DFT results

Crystal; Space group; Case; experiment; Theory; Remark; Highest-frequency Γ mode without LO–TO splitting [cm-1]
α-germanium telluride; -; -; highest zone-centre phonon 122 cm⁻¹ (rhombohedral, A1 mode, Raman); DFT-PBEsol; without LO-TO splitting; 117
ZrSnS4; P2/m; at 0.5 GPa; -; DFT (LDA); without LO-TO splitting; 337
tin disulfide; -; sheet, +3% in-plane biaxial strain; -; DFT (LDA); without LO-TO splitting; 339
carbon; -; sheet, -1.5% uniaxial strain along the shortest lattice vector; -; GFN1-xTB (tight binding); without LO-TO splitting; 1543
monoclinic SnGeSi2O8; C2/m; -; -; SevenNet-0 (machine-learned potential); without LO-TO splitting; 847
CuPt-ordered Ga0.5Al0.5As; -; uniaxial strain ε = -1.5% along [0001]; -; DFT-r2SCAN; without LO-TO splitting; 372
NbSi2O6; C222; -; -; SevenNet-l3i5 (machine-learned potential); without LO-TO splitting; 1098
antimony telluride; -; sheet, +2% in-plane biaxial strain; -; PBE+D4; without LO-TO splitting; 171
trigonal SiNb2N3; P-3m1; -; -; MACE-MPA-0 (machine-learned potential); without LO-TO splitting; 604
rhombohedral TiZnCO; R3m; (10-10) in-plane biaxial strain of +0.5%; -; DFT-PBE; without LO-TO splitting; 705
rock salt scandium arsenide; -; -; -; DFT-PBE; without LO-TO splitting; 232
K3RbCr2O8; P-3m1; -; -; PET-OMat-S+D3(BJ) (machine-learned potential); without LO-TO splitting; 947
TaNb; Cmmm; -; -; DFT-PBE; without LO-TO splitting; 162
rhombohedral CdHg4SeTe4; R3m; -; -; PET-OMAD-S (machine-learned potential); without LO-TO splitting; 161
rock salt vanadium monoxide; Fm-3m; in the unit cell of VN; -; DFT-PBEsol; "doubtful; without LO-TO splitting"; 301
tetragonal Ag2CaO2; I4_1/amd; -; -; MACE-MPA-0 (machine-learned potential); without LO-TO splitting; 544
Ta2VN3; P-6; -; -; MACE-MPA-0 (machine-learned potential); without LO-TO splitting; 479
cubic HfGe; F-43m; -; -; rev-vdW-DF2; without LO-TO splitting; 199
SiGe; P-3m1; -; Si0.5Ge0.5 (diamond-type random alloy, Fd-3m): highest zone-centre phonon 490 cm⁻¹ (film, 300 K, Raman scattering); GFN1-xTB (tight binding); without LO-TO splitting; 439
rhombohedral Pb3BiRb2; R-3m; -; -; SevenNet-l3i5 (machine-learned potential); without LO-TO splitting; 64
tetragonal Al3CuCo3Pt; P4mm; -; -; PET-OMat-S (machine-learned potential); without LO-TO splitting; 382
rhombohedral BiSc3O6; R3; -; -; DFT-PBEsol; without LO-TO splitting; 641
Ir2Si; P63/mmc; at 10 GPa; -; DFT-PBEsol; without LO-TO splitting; 388
L10 GaTi; -; uniaxial strain ε = -1.2% along [001]; -; DFT-PBEsol; without LO-TO splitting; 276